First-principles data

| Compound | Symmetry | System | Functional | Result | experiment |
|---|---|---|---|---|---|
| FeCd2Ag | P4/mmm, #123 | biaxial ε_∥ = +1%, (001) plane | PBEsol | a-axis length 2.896 Å; c-axis length 7.966 Å; calculated density 9.657 g/cm3; nearest-neighbor distance averaged over all atoms 2.804 Å; shortest Ag nearest-neighbour distance 2.896 Å; first-shell Ag bond distance (max.) 2.942 Å | - |
| Pd4SiGe | Imma, #74 | - | PBEsol | a-axis length 5.294 Å; lattice parameter b 5.302 Å; c-axis length 12.60 Å; calculated density 9.884 g/cm3; nearest-neighbor distance averaged over all atoms 2.385 Å | - |
| γ-TiCu | P4/nmm, #129 | biaxial ε_∥ = -1.5%, (110) plane | r2SCAN | a-axis length 3.095 Å; c-axis length 5.774 Å; calculated density 6.693 g/cm3; nearest-neighbor distance averaged over all atoms 2.543 Å; shortest Cu nearest-neighbour distance 2.504 Å; first-shell Cu bond distance (max.) 2.678 Å | unstrained TiCu (B11, P4/nmm): a = 3.12, c = 5.92 Å; unstrained TiCu (amorphous): density = 6.25 g/cm³ |
| MgPd5As | P4/mmm, #123 | - | r2SCAN | a-axis length 3.971 Å; c-axis length 6.986 Å; calculated density 9.514 g/cm3; nearest-neighbor distance averaged over all atoms 2.581 Å | - |
| CsTlIn2I4 | P2/m | -0.5% uniaxial strain along [010] | r2SCAN | a-axis length 8.843 Å; lattice parameter b 5.063 Å; c-axis length 8.858 Å; calculated density 4.762 g/cm3; nearest-neighbor distance averaged over all atoms 3.538 Å; shortest In nearest-neighbour distance 3.468 Å | - |
| NiAuIn | Imma | +3% uniaxial strain along [010] | r2SCAN | a-axis length 5.509 Å; lattice parameter b 6.839 Å; c-axis length 5.885 Å; calculated density 11.10 g/cm3; nearest-neighbor distance averaged over all atoms 2.643 Å; shortest Ni nearest-neighbour distance 2.643 Å | - |
| Ga4NP2As | P-4m2, #115 | - | r2SCAN | a-axis length 3.744 Å; c-axis length 10.43 Å; calculated density 4.884 g/cm3; nearest-neighbor distance averaged over all atoms 2.250 Å | - |
| LiNbOsSn | F-43m | - | r2SCAN | a-axis length 6.330 Å; calculated density 10.70 g/cm3; nearest-neighbor distance averaged over all atoms 2.741 Å | - |
| TaOsFeZn | Imm2, #44 | - | PBEsol | a-axis length 4.268 Å; lattice parameter b 4.268 Å; c-axis length 6.032 Å; calculated density 14.88 g/cm3; nearest-neighbor distance averaged over all atoms 2.613 Å; mean bond length at the Os site for 8-fold coordination 2.613 Å | - |
| LiCu3TiTe4 | P-43m, #215 | biaxial ε_∥ = +4.5%, (111) plane | r2SCAN | a-axis length 6.193 Å; calculated density 5.308 g/cm3; nearest-neighbor distance averaged over all atoms 2.628 Å; shortest Cu nearest-neighbour distance 2.615 Å; first-shell Cu bond distance (max.) 2.705 Å; strain along the (111) plane normal -3.989 % | unstrained LiCu3TiTe4 (P-43m): a = 5.983 Å (single crystal, 293 K, single-crystal X-ray diffraction) |
| Sr2Hf3O8 | C2/m, #12 | at a pressure of 3 GPa | r2SCAN | a-axis length 11.71 Å; lattice parameter b 6.477 Å; c-axis length 5.421 Å; calculated density 7.246 g/cm3; nearest-neighbor distance averaged over all atoms 2.115 Å; shortest Hf nearest-neighbour distance 2.030 Å | - |
| Z-phase TaCrN | P4/nmm | - | r2SCAN | a-axis length 2.995 Å; c-axis length 7.376 Å; calculated density 12.40 g/cm3; nearest-neighbor distance averaged over all atoms 2.102 Å; shortest Ta nearest-neighbour distance 2.148 Å; first-shell Ta bond distance (max.) 2.316 Å | - |
| Ga4AlAsSb4 | R3m, #160 | - | r2SCAN | a-axis length 4.283 Å; c-axis length 52.44 Å; calculated density 5.190 g/cm3; nearest-neighbor distance averaged over all atoms 2.595 Å | - |
| wurtzite ZnTe | - | +0.75% strain applied along the [11-20] axis | r2SCAN | a-axis length 4.312 Å; c-axis length 7.087 Å; calculated density 5.588 g/cm3; nearest-neighbor distance averaged over all atoms 2.647 Å; shortest Zn nearest-neighbour distance 2.647 Å; first-shell Zn bond distance (max.) 2.652 Å | unstrained ZnTe (P63mc): a = 4.27, c = 6.99 Å (diffraction); unstrained ZnTe (cubic, F-43m): density = 5.51 g/cm³ (298 K) |
| In3GaP3Sb | Pmm2 | - | r2SCAN | a-axis length 4.197 Å; lattice parameter b 8.452 Å; c-axis length 5.929 Å; calculated density 4.966 g/cm3; nearest-neighbor distance averaged over all atoms 2.514 Å | - |
| SnGe3O8 | C2/m, #12 | - | r2SCAN | a-axis length 8.946 Å; lattice parameter b 5.924 Å; c-axis length 4.512 Å; calculated density 6.453 g/cm3; nearest-neighbor distance averaged over all atoms 1.899 Å; β angle of the conventional unit cell 90.82 ° | - |
| GeF4 | I-43m, #217 | at a pressure of 4 GPa | HSE06+D3 | a-axis length 5.081 Å; calculated density 3.762 g/cm3; nearest-neighbor distance averaged over all atoms 1.686 Å; shortest F nearest-neighbour distance 1.686 Å; first-shell F bond distance (max.) 1.686 Å | GeF4 (I-43m) at ambient pressure: a = 5.485 Å (diffraction), density = 3.148 g/cm³ (solid) |
| HfZrCS | R3m, #160 | - | PBEsol | a-axis length 3.352 Å; c-axis length 18.18 Å; calculated density 8.839 g/cm3; nearest-neighbor distance averaged over all atoms 2.367 Å | - |
| GaSb3SeTe5 | Pm, #6 | - | r2SCAN+rVV10 | a-axis length 7.286 Å; lattice parameter b 4.141 Å; c-axis length 10.43 Å; calculated density 6.200 g/cm3; nearest-neighbor distance averaged over all atoms 2.853 Å; β angle of the conventional unit cell 101.2 ° | - |
| CsNaZn2P2 | P-3m1, #164 | - | r2SCAN | a-axis length 4.052 Å; c-axis length 10.08 Å; calculated density 4.039 g/cm3; nearest-neighbor distance averaged over all atoms 2.703 Å | - |
| wolframite-type ScTaO4 | - | +1% strain applied along the [100] axis | r2SCAN | a-axis length 4.855 Å; lattice parameter b 5.664 Å; c-axis length 5.094 Å; calculated density 6.877 g/cm3; nearest-neighbor distance averaged over all atoms 1.953 Å; shortest Sc nearest-neighbour distance 2.081 Å | - |
| Ba2La2Ag2SeS5 | Cm, #8 | - | r2SCAN | a-axis length 18.13 Å; lattice parameter b 4.244 Å; c-axis length 8.746 Å; calculated density 5.125 g/cm3; nearest-neighbor distance averaged over all atoms 2.838 Å; β angle of the conventional unit cell 104.0 ° | - |
| KBa2BiO5 | Immm, #71 | biaxial ε_∥ = -2%, (010) plane | r2SCAN | a-axis length 4.195 Å; lattice parameter b 6.590 Å; c-axis length 11.98 Å; calculated density 6.047 g/cm3; nearest-neighbor distance averaged over all atoms 2.321 Å; shortest K nearest-neighbour distance 3.194 Å | - |
| Ge7C | Amm2, #38 | biaxial ε_∥ = +0.8%, (001) plane | r2SCAN | a-axis length 3.865 Å; lattice parameter b 7.727 Å; c-axis length 10.80 Å; calculated density 5.356 g/cm3; nearest-neighbor distance averaged over all atoms 2.246 Å; shortest C nearest-neighbour distance 2.088 Å | - |